{"formula": "CaCo2O4", "sg": "P21/m", "case": "temperature: 300", "xc": "r2SCAN+U", "maximum directional κ_L at 300 K from the r2SCAN+U phonon Boltzmann transport equation [W/m·K]": 40.55, "smallest principal value of the r2SCAN+U lattice thermal conductivity tensor at 300 K [W/m·K]": 15.82, "lattice thermal conductivity anisotropy κ_max/κ_min at 300 K (r2SCAN+U)": 2.6, "r2SCAN+U BTE mean phonon thermal conductivity at 300 K neglecting phonon-isotope scattering [W/m·K]": 31.41, "mean fractional phonon linewidth ⟨Γ/ω⟩ at T = 300 K from r²SCAN+U [%]": 0.5, "relative contribution of phonon coherences to the lattice thermal conductivity at 300 K (BTE, r2SCAN+U) [%]": 1}
{"formula": "TaNbO4Br2", "sg": "Cm", "xc": "derived from a calculation of effective masses (r2SCAN on HSE06+D3's structure, without spin-orbit coupling)", "mean in-plane m_e* (r²SCAN) [m_e]": 0.45}
{"formula": "potassium tetrafluoroaurate(III)", "sg": "I4/mcm", "xc": "DFT (r2SCAN)", "formation energy from the elements [eV atom⁻¹]": -2.0}
{"formula": "Ca2AuPBr2", "sg": "P63/mmc", "xc": "DFT (r2SCAN)", "atomic volume [Å³ per atom]": 28}
{"formula": "BaSn3", "sg": "Pm-3m", "xc": "DFT (r2SCAN)", "magnetic moment per atom [Bohr magnetons per atom]": 0.0}
{"formula": "Sr3O2I2", "sg": "C2/m", "xc": "DD-r2SCANH with spin-orbit coupling", "lowest direct band-to-band transition energy minus band gap in DD-r2SCANH [eV]": 0.00}
{"formula": "LiCl3", "sg": "C2/m", "xc": "r2SCAN+rVV10", "modulus of rigidity (G) [GPa]": 10.1, "Young's modulus E [GPa]": 26.5}
{"formula": "RbPN2", "sg": "Fd-3m", "xc": "DFT (r2SCAN)", "atomic volume [Å³ per atom]": 13}
{"formula": "half-Heusler TiRhSb", "xc": "r2SCAN, of the electrons alone, at long wavelengths", "refraction index": 4.159, "n_max − n_min": 0.000}
{"formula": "Sr2AgPI2", "sg": "P63/mmc", "xc": "DFT (r2SCAN)", "calculated energy band gap [eV]": 1.2}
{"formula": "InMo3Se3", "sg": "P63/m", "xc": "DFT (r2SCAN)", "formation energy from the elements [eV atom⁻¹]": -0.5}
{"formula": "Li2Ti2CO2", "sg": "R-3m", "xc": "DFT (r2SCAN)", "atomic volume [Å³ per atom]": 9}
{"formula": "monoclinic scandium oxide fluoride", "xc": "hybrid DFT (HSE06)", "remark": "without LO-TO splitting", "maximum zone-center phonon frequency (no LO-TO splitting) [1/cm]": 682}
{"formula": "Lu2RuZn", "sg": "P4/mmm", "xc": "isotropic Eliashberg theory in r2SCAN", "isotropic Eliashberg T_c (r2SCAN) [K]": 0.2}
{"formula": "K2SnO2", "sg": "P212121", "xc": "r2SCAN+rVV10", "atomic volume [Å³ per atom]": 21}
{"formula": "Y2Ir2In", "sg": "Immm", "xc": "r2SCAN, for the best-conducting or the mean polarisation", "remark": "above a zero of ε1 at 2.24 eV that is too damped to count", "ħω_p of the lowest plasmon (most conductive polarisation or polarisation average) [eV]": 12.68}
{"formula": "beryllium monosulfide", "sg": "Pm-3n", "xc": "DFT (r2SCAN)", "calculated minimum direct band gap [eV]": 3.76}
{"formula": "Na11Li2Bi", "sg": "P4/mmm", "xc": "DFT (r2SCAN)", "magnetic moment per atom [Bohr magnetons per atom]": 0.0}
{"formula": "PbTiTeO6", "sg": "P312", "xc": "hybrid DFT (HSE06)", "calculated energy band gap [eV]": 2.8}
{"formula": "RbBiS2", "sg": "R-3m", "xc": "DFT (r2SCAN)", "formation energy from the elements [eV atom⁻¹]": -0.9}
{"formula": "ThZrP2", "sg": "R-3m", "xc": "isotropic Eliashberg theory in PBEsol", "superconducting critical temperature T_c from the isotropic Eliashberg equations [K]": 0.0}
{"formula": "dilithium tungstate", "sg": "P212121", "xc": "hybrid DFT (HSE06)", "calculated minimum direct band gap [eV]": 4.04}
{"formula": "LiAuAl", "sg": "P63/mmc", "xc": "DFT (r2SCAN)", "formation energy from the elements [eV atom⁻¹]": -0.5}
{"formula": "Bi4Ti3O12", "sg": "I4/mmm", "xc": "DFT (r2SCAN)", "density [g/cm3]": 8.18, "energy relative to competing phases [meV atom⁻¹]": 58, "cohesive energy [eV atom⁻¹]": 5.25, "measured": "density 7.96 g/cm³ (tetragonal)"}
{"formula": "BaAgH", "sg": "Cmcm", "xc": "r2SCAN+rVV10", "density [g/cm3]": 5.68, "energy relative to competing phases [meV atom⁻¹]": 84, "cohesive energy [eV atom⁻¹]": 2.95, "total density of states (TDOS) at E_F [per eV per atom]": 0.26}
{"formula": "ordered AuGa0.5Al1.5", "sg": "R3m", "xc": "DFT (r2SCAN)", "atomic volume [Å³ per atom]": 18}
{"formula": "lead tetrafluoroberyllate", "sg": "I-42m", "xc": "r2SCAN+rVV10", "atomic volume [Å³ per atom]": 14, "measured": "PbBeF4 (Pnma): volume 12.91 Å³/atom (diffraction)"}
{"formula": "LiTaMoO6", "sg": "P31c", "xc": "DFT-LDA", "calculated energy band gap [eV]": 2.3}
{"formula": "molybdenum dioxydibromide", "sg": "Cc", "xc": "r2SCAN+rVV10", "formation energy from the elements [eV atom⁻¹]": -1.4, "measured": "MoO2Br2 (phase not stated): formation enthalpy -636 kJ/mol, or -1.32 eV/atom"}
{"formula": "PSCl", "sg": "P21/c", "xc": "HSE06+D3", "calculated minimum direct band gap [eV]": 3.53, "density [g/cm3]": 2.24, "energy relative to competing phases [meV atom⁻¹]": 42}
{"formula": "CuAlSn2P4", "sg": "I-4", "xc": "r2SCAN+rVV10, averaged at 300 K", "avg. m_h* [m_e]": 0.40}
{"formula": "LiRu2Si", "sg": "Fm-3m", "xc": "DFT (r2SCAN)", "density [g/cm3]": 8.23, "cohesive energy [eV atom⁻¹]": 5.05, "total density of states (TDOS) at E_F [per eV per atom]": 0.89}